formula; symmetry; case; method; computed band gap [eV]; lab value
LiNbO3; Pnma; -; DFT-PBEsol; 2.56; LiNbO3 (R3c): band gap 4.0 eV (approximate value)
LuYSi2O7; C2, No. 5; -0.8% axial strain in the [001] direction; DFT-PBE; 4.83; -
SnZrBa2O6; P4/mmm, No. 123; -0.5% (001) biaxial strain; DFT-PBEsol; 2.29; unstrained BaZr0.5Sn0.5O3 (alloy, Pm-3m): band gap 4.2 eV (UV-vis diffuse reflectance at room temperature)
spinel Al2HgS4; -; -; DFT-PBE; 1.28; -